{"compound": "NaTaSO₂", "space_group": "#123", "system": "under biaxial strain of +2% in the (110) plane", "method": "r²SCAN", "calculated smallest direct gap [eV]": 1.608}
{"compound": "Zn₂ZrTiO₆", "space_group": "#12", "system": "under biaxial strain of -2% in the (001) plane", "method": "HSEsol", "calculated smallest direct gap [eV]": 4.008}
{"compound": "SrTi₂GeO₆", "space_group": "#123", "system": "under 2 GPa pressure", "method": "B3LYP", "calculated smallest direct gap [eV]": 3.919}
{"compound": "tetragonal PbTiO3", "space_group": "P4mm", "system": "+3.6% uniaxial strain along [001]", "method": "HSE", "calculated smallest direct gap [eV]": 3.844}
{"compound": "Hf₂SnGeO₈", "space_group": "#71", "system": "under biaxial strain of +1% in the (100) plane", "method": "PBE0", "calculated smallest direct gap [eV]": 4.436}
{"compound": "ScInAl₂N₄", "space_group": "#10", "system": "under biaxial strain of +1% in the (001) plane", "method": "GGA-PBE", "calculated smallest direct gap [eV]": 1.888}
{"compound": "anatase-type zirconium dioxide", "system": "under biaxial strain of -1% in the (110) plane", "measured": "unstrained ZrO2 (monoclinic, P21/c): smallest direct gap 5.3 eV (electron energy loss spectroscopy)", "method": "HSE", "calculated smallest direct gap [eV]": 5.750}
{"compound": "ordered Ge₀.₆₂₅Si₀.₃₇₅", "space_group": "#156", "system": "under 2 GPa pressure", "method": "HSE", "calculated smallest direct gap [eV]": 1.005}
{"compound": "Na₂CaNI", "space_group": "#123", "system": "uniaxial strain ε = -1.5% along [100]", "method": "PBE+D2", "remark": "doubtful: the gap is so narrow that the bands may be crossed or inverted", "calculated smallest direct gap [eV]": 0.035}
{"compound": "zinc aluminate spinel", "space_group": "#227", "method": "GGA-PBE", "calculated smallest direct gap [eV]": 3.840}
{"compound": "SrMg₂PAs", "space_group": "#99", "method": "WC", "calculated smallest direct gap [eV]": 1.671}
{"compound": "NaSnN", "space_group": "P63mc", "system": "-3% uniaxial strain along [0001], other dimensions held", "method": "GW (G0W0 from PBE)", "calculated smallest direct gap [eV]": 1.900}
{"compound": "ordered Sn₀.₅Ge₀.₅O₂", "space_group": "#164", "system": "under biaxial strain of -1% in the (0001) plane", "method": "HSE", "calculated smallest direct gap [eV]": 3.324}
{"compound": "B2NP", "space_group": "R3m", "system": "+1.6% biaxial strain in the (11-20) plane", "method": "r²SCAN", "calculated smallest direct gap [eV]": 1.184}
{"compound": "ordered CdS₀.₅Se₀.₅", "space_group": "#115", "method": "HSEsol", "calculated smallest direct gap [eV]": 1.661}
{"compound": "AlInGa₂O₆", "space_group": "#164", "system": "under biaxial strain of -1% in the (0001) plane", "method": "HSE", "calculated smallest direct gap [eV]": 4.045}
{"compound": "hafnium orthosilicate", "space_group": "#115", "system": "under 20 GPa pressure", "method": "HSE06@PBE", "calculated smallest direct gap [eV]": 4.337}
{"compound": "ordered Sn₀.₂Si₀.₈C", "space_group": "#156", "method": "r²SCAN", "calculated smallest direct gap [eV]": 2.916}
{"compound": "CdZnSSe", "space_group": "Pmm2", "measured": "Cd0.5Zn0.5S0.5Se0.5 (wurtzite, P63mc): band gap 2.45 eV (film, 300 K, optical transmission)", "method": "revPBE", "calculated smallest direct gap [eV]": 1.002}
{"compound": "cadmium(II) iodide", "space_group": "#160", "measured": "CdI2 (P63mc): smallest direct gap 3.8 eV (at an unstated temperature, by optical reflectivity, on a single crystal)", "method": "r2SCAN+D4", "calculated smallest direct gap [eV]": 2.805}
{"compound": "ordered Ge₀.₂₅Si₀.₇₅C", "space_group": "#156", "method": "GW (G0W0 from PBEsol)", "calculated smallest direct gap [eV]": 4.202}
{"compound": "ordered Ge₀.₂₅Si₀.₇₅O₂", "space_group": "#5", "method": "DFT-LDA", "calculated smallest direct gap [eV]": 4.835}
{"compound": "zinc-blende gallium(III) nitride", "measured": "band gap 3.23 eV (zincblende, direct, modulated photoreflectance)", "method": "PBE+D3", "calculated smallest direct gap [eV]": 1.560}
{"compound": "ordered Hf₀.₅Zr₀.₅Cl₄", "space_group": "#3", "system": "under biaxial strain of -1.5% in the (001) plane", "method": "HSE06@PBE", "calculated smallest direct gap [eV]": 5.205}